crystal	symmetry	system	functional	computed band gap [eV]	experimental value
γ-silicon nitride	-	+1% biaxial strain in the (111) plane	rev-vdW-DF2	3.20	unstrained Si3N4 (cubic spinel, Fd-3m): band gap 4.8 eV (powder, soft X-ray absorption and emission spectroscopy)
Ba5SrSe2Te4	C2/m	-	DD-PBE0	2.77	-
tetragonal barium tungstate	-	-	optB88-vdW	4.80	-
AgCu2I4	P-42m	+2.4% biaxial strain in the (001) plane, other dimensions held	hybrid DFT (HSE06)	0.00	-
OSeZr	P4/nmm	on the lattice of ZrOS	DFT (r2SCAN)	0.67	-
strontium carbonate	R3m	-	hybrid DFT (HSE06)	6.27	-
Zn2STe	R3m	+3.6% shear strain between [0001] and [1-100]	hybrid DFT (HSE06)	1.23	unstrained ZnS0.5Te0.5 (alloy): band gap 2.36 eV
CdS3Zn2	I-4m2	+3% biaxial strain in the (001) plane	WC	1.41	-